DFT results

Calculations on Ga2AlN3 (P3m1) with PET-MAD-S 1.6+D3(BJ) (machine-learned potential) yield a volume of 11.0 Å³/atom.

With PBE+D3, we obtain for wurtzite aluminum arsenide (remark: without LO-TO splitting) a highest zone-center phonon of 358 cm-1. In experiments on AlAs (zinc blende, F-43m), the highest zone-centre phonon is 363 cm⁻¹ (Raman).

Calculations on ZrSiO<sub>4</sub> (zirconium orthosilicate) (C2, No. 5) with DFT (PBE) yield a calculated band gap of 4.94 eV. Measurements on ZrSiO4 (phase not stated) find a band gap of 6.5 eV.

Calculations on NaMgFeF6 (P-31c) with PBE+U yield a lattice constant a of 5.300 Å and a lattice constant c of 8.963 Å.

With DFT (PBE), we obtain for ordered Ga<sub>0.25</sub>Al<sub>0.75</sub>N (Pm, No. 6) a volume of 10.9 Å³/atom.

Calculations on ordered W<sub>0.5</sub>Mo<sub>0.5</sub>SeTe (P-6m2, No. 187) (biaxially strained by -0.5% in the (0001) plane) with MACE-MPA-0+D3(BJ) (machine-learned potential) yield a volume of 22.2 Å³/atom.

With DFT (PBE), we obtain for ScCr2Si3 (I4/mmm) a volume of 15.1 Å³/atom.

Calculations on GaNi<sub>2</sub>La<sub>2</sub>As (Imm2, No. 44) with DFT (PBEsol) yield a density of states within about 0.2 eV of the Fermi level of 0.634 states/eV per atom.

Calculations on Ga<sub>4</sub>NPAs<sub>2</sub> (R3m, No. 160) with GFN1-xTB (tight binding) yield a volume of 20.9 Å³/atom.

With PBE+U, we obtain for PtEu<sub>4</sub>Mg (F-43m, No. 216) a magnetic moment of 4.92 μB/atom.

Calculations on TiCrCN (Cm, No. 8) with DFT-LDA yield a density of states within about 0.4 eV of the Fermi level of 0.517 states/eV per atom and a largest spin moment on one atom of 1.259 μB.

Calculations on CuY<sub>2</sub>RbS<sub>4</sub> (Cmcm, No. 63) with DFT (PBEsol) (remark: doubtful) yield a mean electronic relative permittivity of 6.669.

With PET-OMat-S+D3(BJ) (machine-learned potential), we obtain for B20 cobalt monosilicide (P2<sub>1</sub>3, No. 198) (remark: without LO-TO splitting) a highest zone-center phonon of 452 cm-1. In experiments on CoSi (P213), the highest zone-centre phonon is 423.4 cm⁻¹ (B20 cubic, single crystal, 40 K, inelastic neutron scattering).

With DFT (PBE), we obtain for ZrBa<sub>2</sub>Te<sub>4</sub> (I4/mmm, No. 139) (ε<sub>biax</sub> = -2.4% in the (001) plane, all other strains zero) (remark: doubtful) a density of states within about 0.2 eV of the Fermi level of 0.100 states/eV per atom.

With DFT-LDA, we obtain for Pb<sub>2</sub>MgS<sub>2</sub>Se (Immm, No. 71) a formation energy of -0.81 eV/atom.

Calculations on Ga<sub>6</sub>InAs<sub>7</sub> (R3m, No. 160) with DFT (PBE) (remark: doubtful: the gap is so narrow that the bands may be crossed or inverted) yield a calculated smallest direct gap of 0.017 eV.

With PET-OMat-S (machine-learned potential), we obtain for AlCuNi (F-43m, No. 216) a formation energy of 0.01 eV/atom.

Calculations on ordered InBr<sub>0.25</sub>Cl<sub>0.25</sub>I<sub>0.5</sub> (Cm, No. 8) with DFT (PBEsol) (remark: without LO-TO splitting) yield a highest zone-center phonon of 115 cm-1.

Calculations on ordered W<sub>0.5</sub>Mo<sub>0.5</sub>O<sub>3</sub> (P4/mmm, No. 123) with PET-MAD-S 1.6 (machine-learned potential) yield a shear modulus (Hill average) of 114.7 GPa, a Young's modulus (Hill average) of 292.0 GPa, an elastic constant C11 of 363.1 GPa, an elastic constant C12 of 236.9 GPa, an elastic constant C13 of 44.91 GPa and an elastic constant C33 of 552.2 GPa.

Calculations on Ag<sub>2</sub>O<sub>3</sub> (disilver trioxide) (Fdd2, No. 43) (uniaxial [001] strain of +2.4%, laterally clamped) with HSE06@PBE yield a calculated smallest direct gap of 1.858 eV.

With rev-vdW-DF2, we obtain for ordered Sn<sub>2.5</sub>Ge<sub>0.5</sub>C<sub>2</sub> (R3m, No. 160) a formation energy of 0.76 eV/atom.

Calculations on Pd<sub>3</sub>Co (P4/mmm, No. 123) with SevenNet-l3i5 (machine-learned potential) yield a volume of 14.5 Å³/atom.

With hybrid DFT (HSE06), we obtain for Zn<sub>4</sub>MgCaAs<sub>4</sub> (P2/m, No. 10) ([100], [010] shear strain component = +0.75%) a calculated smallest direct gap of 0.916 eV.

With DFT (PBEsol), we obtain for ordered Mg<sub>0.2</sub>Hg<sub>0.6</sub>Zn<sub>0.2</sub>Te (Imm2, No. 44) (biaxially strained by +0.75% in the (100) plane) a volume of 33.2 Å³/atom.